{"compound": "Al5 As4 P1", "space_group": "R3m", "method": "PBE", "volume per atom [Å³ per atom]": 23.0}
{"compound": "Bi2InSbTe3Se3", "space_group": "Cm", "method": "PET-OMat-S+D3(BJ) (machine-learned potential)", "volume per atom [Å³ per atom]": 29.7}
{"compound": "wurtzite aluminium nitride", "measured": "volume 10.43 Å³/atom (diffraction)", "method": "PBE", "volume per atom [Å³ per atom]": 10.6}
{"compound": "Pb4 S4 Se1 Sn4 Te3", "space_group": "R3m", "method": "PBEsol", "volume per atom [Å³ per atom]": 27.6}
{"compound": "RuNiSi4", "space_group": "P4/mmm", "method": "r2SCAN+rVV10", "volume per atom [Å³ per atom]": 13.8}
{"compound": "C2 Mo1 Si1", "space_group": "P63mc", "method": "PBE", "volume per atom [Å³ per atom]": 11.7}
{"compound": "Ge1 O8 Si1 Sn2", "space_group": "Cmmm", "method": "rigid-ion Morse (force field)", "volume per atom [Å³ per atom]": 10.4}
{"compound": "Bi1 Sb1 Te3", "space_group": "R3m", "method": "LDA", "volume per atom [Å³ per atom]": 31.5}
{"compound": "Ag3 In1", "space_group": "P-3m1", "measured": "Ag3 In1 (Pm-3m): volume 17.79 Å³/atom (diffraction)", "method": "LDA", "volume per atom [Å³ per atom]": 17.7}
{"compound": "zirconium boride", "space_group": "Cmmm", "measured": "ZrB2 (P6/mmm): volume 10.18 Å³/atom (diffraction)", "method": "PBE", "volume per atom [Å³ per atom]": 10.3}
{"compound": "Ag1 Cu1 Sn1", "space_group": "I4/mmm", "method": "PET-MAD-S 1.6 (machine-learned potential)", "volume per atom [Å³ per atom]": 18.4}
{"compound": "Al5P4Sb", "space_group": "Imm2", "method": "PBE", "volume per atom [Å³ per atom]": 22.5}